Computed values

Task: estimate the r2SCAN0 result for 1T-CrTe2.
Answer: length of lattice vector a 3.904 Å and c lattice constant 6.123 Å
In the lab, CrTe2 (P-3m1) shows a = 3.796, c = 6.026 Å (1.6 K, neutron powder diffraction).

Q: What does r²SCAN give for Cl4 Cs2 Cu1 (Pnma)?
A: The m_spin(Cu) is 0.58 μ_B.

Task: estimate the GGA-PBEsol result for B20 FeSi.
Answer: m_spin(Fe) 0.00 μ_B

Q: What does HSE give for T′-Nd2CuO4 (on the r2SCAN structure) (remark: on the structure from r²SCAN)?
A: The electronic part of the relative permittivity (εel) is 4.72.

Q: What does r2SCAN+U, Reuss's bound, as under hydrostatic pressure give for gillespite (BaFeSi4O10)?
A: The B0 is 83 GPa.
Experimentally, it has a bulk modulus of 62 GPa (gillespite I (tetragonal), single crystal, isothermal, static compression).

Q: What does r2SCAN-L give for N1 Ti1?
A: The E_f is -1.86 eV atom⁻¹.
As measured, it has a formation enthalpy of -338 kJ/mol (rock-salt (B1), 293 K).

Task: estimate the r²SCAN result for Mn1 Sn2 (I4/mcm).
Answer: m_spin(Mn) 3.58 μ_B
In the lab, Mn1 Sn2 (I4/mcm) shows an ordered moment of 2.3 μB (tetragonal, for Mn, neutron diffraction).

Q: What does rVV10 give for In1 P2 Se6 Tl1 (P-1)?
A: The length of lattice vector a is 6.587 Å, the b lattice parameter is 7.621 Å, the c lattice constant is 12.345 Å, the α is 99.61 °, the crystallographic angle β is 94.26 ° and the unit cell angle ∠(a, b) is 114.60 °.

Q: What does GGA-PBEsol give for chalcostibite CuSbS2?
A: The V/N is 20.0 Å³/atom.
Experimentally, it has a volume of 20.70 Å³/atom (diffraction).

Task: estimate the RPA result for ZrMo2 Laves phase (on the r2SCAN structure).
Answer: energy required to separate the solid into free neutral atoms 6.34 eV atom⁻¹

Q: What does B3LYP give for strontium hexaferrite (SrFe12O19)?
A: The m_spin(Fe) is 3.94 μ_B and the m_spin(O) is 0.42 μ_B.

Task: estimate the revTPSS result for Ag5 I1 O6 (R-3c).
Answer: length of lattice vector a 5.809 Å and c lattice constant 33.074 Å
Measurements on it find a = 5.937, c = 32.147 Å (diffraction).